Within GGA-PBEsol, Ga₅AlN₅P [P3m1] (at 8 GPa) is found to have a calculated band gap of 0.00 eV.

hexagonal BN (+2.4% uniaxial strain along [1-100]) was studied in HSE06@PBE, where its calculated minimum direct energy gap equals 4.745 eV. Measurements on BN (hexagonal layered, P63/mmc) find a smallest direct gap of 6.36 eV (film, 300 K, photocurrent excitation spectroscopy).

SiGe₇ [Cm] (at 2 GPa) was studied in r²SCAN, where its cell volume per atom equals 21.9 Å³ per atom.

Within PET-MAD-S 1.6 (machine-learned potential), WRuSi₄ [C2/m] is found to have a formation enthalpy of -0.22 eV/atom.

Hg2HfSe4 [I-4] was studied in RPBE, where its Debye temperature from elastic constants equals 123.5 K.

HfGeO₄ [P4̄m2] was studied in GGA-PBE, where its wavenumber of the lowest-lying optical phonon at the Brillouin zone centre (negative if imaginary) equals 30.71 cm^-1.

Ge₂SSe [R3̄m] was studied in PET-OMat-S (machine-learned potential), where its cell volume per atom equals 21.4 Å³ per atom.

Within GGA-PBEsol, cubic perovskite CsCdF₃ [Pm3̄m] (+3% biaxial strain in the (111) plane) is found to have a cell volume per atom of 18.2 Å³ per atom.

Within rev-vdW-DF2, β-InSe is found to have a cell volume per atom of 30.6 Å³ per atom.

SrIn2As2 [P63/mmc] (-1.2% uniaxial strain along [11-20]) was studied in r²SCAN, where its cell volume per atom equals 28.4 Å³ per atom.

Within DFT-LDA, C40 WSi₂ (+2% biaxial strain in the (11-20) plane, other dimensions held) (remark: doubtful: the gap is so narrow that the bands may be crossed or inverted) is found to have a calculated band gap of 0.02 eV. In the lab, WSi2 (hexagonal, P6222) shows a band gap of 0.4 eV (film, thermal gap from intrinsic region above 800 K, metastable phase, sheet resistivity vs temperature).

Within GGA-PBEsol, La₂PtSi₆ [Amm2] (-2.4% biaxial strain in the (001) plane) is found to have a DOS within ~0.2 eV of E_F of 0.356 states/eV per atom, a strain energy per atom of 13.18 meV/atom and a direction-averaged in-plane stress σ_ip (positive for tension) of -4.517 GPa.

NaNiSe₂ [C2/c] (+1% biaxial strain in the (001) plane) was studied in GGA-PBEsol, where its cell length a equals 6.941 Å, its lattice parameter b equals 9.965 Å, its lattice constant c equals 5.256 Å, its crystal density equals 4.763 g/cm³, its mean distance to the closest neighbouring atom equals 2.484 Å and its shortest Ni–X distance (X in the first shell) equals 2.279 Å.

Pt₃NiSi₄ [Pm] (-2% biaxial strain in the (001) plane) was studied in PET-OMAD-S (machine-learned potential), where its strain energy per atom equals 9.743 meV/atom and its direction-averaged in-plane stress σ_ip (positive for tension) equals -5.702 GPa.

NaMnAs [P4/nmm] was studied in r²SCAN, where its calculated minimum direct energy gap equals 1.253 eV.

LaIn₂Sn [P4/mmm] (+1% biaxial strain in the (110) plane) was studied in GGA-PBE, where its strain energy per atom equals 1.566 meV/atom and its direction-averaged in-plane stress σ_ip (positive for tension) equals 0.912 GPa.